First-principles data

HfMn2Cu3 in P4/mmm, #123 was studied in r2SCAN meta-GGA (remark: doubtful), where its volume equals 14.5 Å3/atom. Within DFT (PBEsol), ZrPd3Ge4 in Pm, #6 is found to have a volume of 17.0 Å3/atom. Within MACE-MPA-0 (machine-learned potential), Co7Ag in Fmm2, #42 (+2% biaxial strain in the (001) plane) is found to have a volume of 12.1 Å3/atom. HfRh5 in Cmmm, #65 was studied in r2SCAN meta-GGA, where its volume equals 14.6 Å3/atom. Sn2BiSbTe5 in Cmc2_1, #36 was studied in PET-OMat-S (machine-learned potential), where its volume equals 37.0 Å3/atom. discandium carbide in P-3m1, #164 (at 8 GPa) was studied in DFT (PBEsol), where its volume equals 16.0 Å3/atom. CaIn2Sb in P4/mmm, #123 was studied in DFT (PBEsol), where its volume equals 25.9 Å3/atom. Hg3SeTe2 in Cm (Cm order) was studied in PET-MAD-S 1.6+D3(BJ) (machine-learned potential), where its volume equals 32.9 Å3/atom. Within SevenNet-0 (machine-learned potential), CaLa3Se4 in Cmmm, #65 is found to have a volume of 27.9 Å3/atom. RbHg2GaTe4 in I222, #23 was studied in r2SCAN meta-GGA, where its volume equals 38.0 Å3/atom. Within vdW-DF2, Mg2AgF5 in Cmcm, #63 is found to have a volume of 13.2 Å3/atom. Within SevenNet-0 (machine-learned potential), La2Y3LuO9 in P3m1, #156 (-1.2% uniaxial strain along [0001]) is found to have a volume of 14.5 Å3/atom. ordered Hf0.75Zr0.25S2 in R-3m, #166 was studied in rev-vdW-DF2, where its volume equals 22.7 Å3/atom. Within HSE06 hybrid DFT, CsNa2AsSe4 in I-42m is found to have a volume of 32.6 Å3/atom. Within SevenNet-l3i5 (machine-learned potential), K2ZrTaO6 in Fm-3m, #225 (+0.75% biaxial strain in the (001) plane) is found to have a volume of 14.3 Å3/atom. Ni9AlSn2 in P4/mmm, #123 was studied in r2SCAN meta-GGA, where its volume equals 12.0 Å3/atom. Within HSE06 hybrid DFT, Pb2CdSnS4 in R-3m, #166 is found to have a volume of 24.4 Å3/atom. Within DFT (PBEsol), Sr3GeO in Pnma, #62 (+2.4% uniaxial strain along [010]) is found to have a volume of 25.6 Å3/atom. As measured, unstrained Sr3GeO (Pnma) has a volume of 25.73 Å³/atom (diffraction). TaPt in Pm-3m was studied in MACE-MPA-0 (machine-learned potential), where its volume equals 17.1 Å3/atom. Ac2HfN2Se2 in I4/mmm was studied in r2SCAN meta-GGA, where its volume equals 21.4 Å3/atom. Within r2SCAN meta-GGA, Ni2CuAl in P4/mmm, #123 is found to have a volume of 11.2 Å3/atom. Within DFT (PBEsol), ordered Zr0.75Ti0.25Se2 in Cmmm, #65 (-1.5% uniaxial strain along [010]) is found to have a volume of 24.7 Å3/atom. CsCaClBr2 in Cmcm, #63 was studied in PET-MAD-S 1.6 (machine-learned potential), where its volume equals 34.8 Å3/atom. Within DFT (PBEsol), ordered SrMg0.5Hg0.5As2 in I-4m2, #119 is found to have a volume of 23.9 Å3/atom.